First-principles data

| compound | space group | system | experiment | functional | remark | result |
|---|---|---|---|---|---|---|
| hexagonal Y3Rh2PdIn3 | No. 189 | (10-10)-oriented surface, 6.5 Å film | - | DFT (PBEsol) | - | density of states N(E) averaged over approximately E_F ± 0.2 eV 0.687 states/eV per atom |
| monoclinic KLaGeSe4 | No. 4 | neutral Se vacancy (site 2 of 4), 28-atom cell | - | rev-vdW-DF2 | - | calculated largest energy gap near the Fermi level 1.536 eV; calculated electronic gap between occupied and empty levels 1.536 eV |
| monoclinic Mg5STe2Se2 | No. 8 | - | - | HSE06 hybrid DFT | - | formation energy referenced to the Imm2 phases of Mg5SSe4 and Mg5STe4 10.40 meV/atom |
| cubic Hf4Ta4Mn3Ru5 | No. 215 | - | - | r2SCAN meta-GGA | - | calculated band-gap energy 0.0 eV |
| RhNi4Cu4 | I4/mmm | (001) surface, 5.3 Å film | - | HSE06 hybrid DFT | doubtful: it includes the strain energy of another functional's geometry | γ_surf 1.1 J/m2 |
| orthorhombic Y2MnS4 | No. 36 | O replacing S (site 4 of 4), 1 in 16 | - | PBEsol+DMFT | not the ground state | largest screened d-shell local moment in the paramagnetic phase 4.788 Bohr magnetons; largest instantaneous d-shell magnetic moment 4.810 Bohr magnetons |
| tetragonal silver gallium sulfide | - | (110)-oriented surface, 8.0 Å film | - | DFT (PBEsol) | - | ionization potential (IP) 6.0 eV |
| monoclinic Ga4Al4As7Sb | No. 8 | Ge replacing Al (site 4 of 4), 1 in 8 | - | SevenNet-l3i5 (machine-learned potential) | - | substitution energy E_sub 1.2 eV |
| PdNiCu4 | - | (110) slab, about 9 Å thick, with Ag for the outermost Cu | - | r2SCAN meta-GGA | - | calculated band-gap energy 0.0 eV |
| trigonal silver aluminum selenide | No. 156 | (11-20)-oriented surface, 3.7 Å film | - | mTASK | - | conduction band minimum below the vacuum level 2.1 eV |
| tetragonal Na4BeAlSi4O12Cl | No. 82 | neutral Si vacancy, 46-atom cell | - | HSE06 hybrid DFT | doubtful | calculated largest energy gap near the Fermi level 1.905 eV; calculated electronic gap between occupied and empty levels 1.905 eV |
| monoclinic ordered Mg0.4Cd0.6Te | No. 8 | - | Mg0.4Cd0.6Te (alloy, F-43m): band gap = 2.35 eV (film, 5 K) | HSE06 hybrid DFT | - | calculated largest energy gap near the Fermi level 2.125 eV; calculated electronic gap between occupied and empty levels 2.125 eV |
| GdCuO2 | - | (11-20) film, about 7 Å thick (on the ordered crystal's own axes) | - | r2SCAN meta-GGA | - | total magnetic moment per atom 1.8 μB per atom |
| monoclinic Cd2Hg2SSe3 | No. 6 | neutral Cd vacancy (next to 1 S and 3 Se), 32-atom cell | - | OFR2 | - | calculated electronic gap between occupied and empty levels 0.000 eV |
| Sc3VRu4 | P4/mmm | (110) surface, 8.8 Å film | - | DFT (PBEsol) | - | work function φ 4.2 eV |
| tetragonal Zr3Fe2Ir | No. 123 | (110)-oriented surface, 9.0 Å film | - | DFT-LDA | - | density of states N(E) averaged over approximately E_F ± 0.2 eV 1.047 states/eV per atom; spin polarization near E_F -33.95 %; largest on-site spin moment 1.367 Bohr magnetons |